| formula | symmetry | case | theory | calculated E_gap [eV] | experimental value |
|---|---|---|---|---|---|
| Pt2Sn2TaSe10 | P-3m1, trigonal | +1.6% axial strain along [1-100] at fixed cross-section | LDA | 0.00 | - |
| ZnPb2STe2 | I4/mmm, tetragonal | at a pressure of 4.5 GPa | PBEsol | 0.00 | - |
| Ga4SeS3 | C2/m | C2/m order with 44% unlike pairs | evGW0@r2SCAN | 2.72 | - |
| CuSrO6I | P-31c, trigonal | biaxial ε∥ = -1%, (0001) plane | PBEsol+DMFT | 2.40 | - |
| MnYCsCl6 | P-31c, trigonal | - | DD-r2SCANH | 7.75 | - |
| scheelite-type yttrium orthovanadate | I4_1/a, tetragonal | biaxial ε∥ = -1.2%, (100) plane | OFR2 | 2.94 | unstrained YVO4 (zircon, I41/amd): band gap = 3.8 eV (single crystal, optical absorption and reflectance) |
| Ir6CrMo | P4/mmm, tetragonal | -3% [100] uniaxial strain | PBEsol+DMFT | 0.00 | - |
| Ni2C | Pnnm, orthorhombic | - | PBEsol | 0.00 | - |